DFT results

ordered SrHf0.5Zr0.5O3 (space group No. 14) was studied in DFT-HSE06, where its volume equals 13.7 Å³ per atom.
Within RPBE, an YPt3Cu6Au3(001) slab (space group No. 44) is found to have an adsorption energy of whole CO2 in RPBE of -0.47 eV.
CaLa2Te4 (space group No. 166) was studied in r²SCAN+rVV10, where its density equals 5.24 g/cm³, its energy above competing phases equals 119 meV/atom and its cohesive energy equals 4.73 eV/atom.
a Li6TaSb17O48(010) slab (space group No. 1) was studied in DFT-r2SCAN, where its surface energy equals 1.40 J/m².
UFe4P12 (space group No. 204) was studied in DFT-r2SCAN, where its bulk modulus equals 171 GPa.
Within DFT-r2SCAN, Zr3Nb8C7 (space group No. 164) is found to have a volume of 13.8 Å³ per atom.
Co2IrPd7 (space group No. 123) was studied in DFT-r2SCAN, where its volume equals 14.2 Å³ per atom.
O at infinite dilution in Mg2Ti3Ta4N9 (space group No. 166) was studied in DFT-r2SCAN, where its heat of solution of O on N's site equals -7.82 eV, its heat of solution of O on N's site at saturation equals -2.21 eV and its change of volume by one atom of O on N's site equals -2.6 Å³.
Within DFT-r2SCAN, Co2Ni (space group No. 62) is found to have a volume of 10.6 Å³ per atom.
Within G0W0@r²SCAN (with r²SCAN's spin-orbit coupling added), YTa3O9 (space group No. 11) is found to have a calculated least direct gap by G0W0 with spin-orbit coupling of 5.37 eV and a calculated excess of the least direct gap over the band gap by G0W0 with spin-orbit coupling of 0.13 eV.
Within DFT-r2SCAN, CuMgSiPN4 (space group No. 82) is found to have a volume of 10.1 Å³ per atom.
Within r²SCAN+rVV10, Sn5Te6 (space group R-3m) is found to have a shear modulus of 12 GPa and a Young's modulus of 34 GPa.
Within r²SCAN+rVV10, NaGdMg2(BF4)8 (space group No. 12) is found to have a density of 3.02 g/cm³, an energy above competing phases of 31 meV/atom and a cohesive energy of 5.31 eV/atom.
Within DFT-r2SCAN, a MnGe(210) slab (space group No. 198) is found to have a surface energy of 1.04 J/m².
Rb5Gd2Sc3O10 (space group No. 63) was studied in an estimate of Ce³⁺'s light (r²SCAN+U ΔSCF and a learned potential's force constants), where its estimated Stokes shift of Ce³⁺ equals 0.31 eV and its estimated width of each of Ce³⁺'s two emission bands at 300 K equals 244 meV.
a La3AlN(11-20) slab (space group No. 194) was studied in DFT-r2SCAN, where its work function equals 2.75 eV.
Experiment gives MgSiAs2 (I-42d) an optical gap of 1.83 eV (at an unstated temperature). Within LAK, MgSiAs2 (space group No. 33) is found to have a calculated band gap of 1.98 eV.
Within DFT-r2SCAN, ThCr2Si2-type PrCo2P2 is found to have a volume of 15.4 Å³ per atom.
ScB3C3 (space group P-62m) was studied in DFT-r2SCAN, where its bulk modulus equals 172 GPa.
LiAlCr3VO8 (space group R3m) was studied in r²SCAN+U, where its shear modulus equals 85 GPa and its Young's modulus equals 219 GPa.
Within DFT-r2SCAN, TlBiMoO5 (space group No. 12) is found to have a density of 6.86 g/cm³, an energy above competing phases of 43 meV/atom and a cohesive energy of 4.70 eV/atom.
Within DFT-r2SCAN, OsPd11Au4Sn16 (space group No. 164) is found to have an energy of formation of -0.35 eV per atom.
ThPt12 (space group No. 139) was studied in DFT-r2SCAN, where its energy of formation equals -0.34 eV per atom.
InGeAsO6 (space group No. 149) was studied in r²SCAN+rVV10, where its mean electron mass equals 0.26 electron masses.
a Na3PtAg2Sn3(111) slab (space group No. 62) was studied in DFT-r2SCAN, where its work function equals 3.41 eV.
an AlCrTi2Ta2O12(100) slab (space group No. 65) (slab: large) was studied in the study of adsorption in HSE06 (starting from r²SCAN's structures), where its adsorption energy of OH by HSE06 equals 1.19 eV.
Within a search for surface states (r²SCAN+rVV10), In3AsSe3 (space group No. 160) (remark: a learned potential puts a cut that couldn't be used 0.09 J/m² lower) is found to have a calculated part of the gap that surface states fill of 1.04 eV, a calculated reach of filled surface states into the gap of 1.08 eV and a calculated reach of empty surface states into the gap of 0.00 eV.
Within DFT-HSE06, Mg30Zn8ZrO40 (space group No. 143) is found to have a calculated band gap of 3.86 eV.
Within DFT-r2SCAN, CaBe(CO3)2 (space group P-4) is found to have a density of 2.02 g/cm³ and a cohesive energy of 5.98 eV/atom.
Al2Zr2Ti2Se4S7 (space group P-3m1) was studied in vdW-DF3-opt2, where its volume equals 21.2 Å³ per atom.
In experiments on AgCuSe (Pmmn), the volume is 17.57 Å³/atom (diffraction). Within DFT-r2SCAN, AgCuSe (space group No. 12) is found to have a volume of 19.7 Å³ per atom.
Within DFT-r2SCAN, a TlBa2NbO6(02-21) slab (space group No. 148) is found to have a surface energy of 1.01 J/m².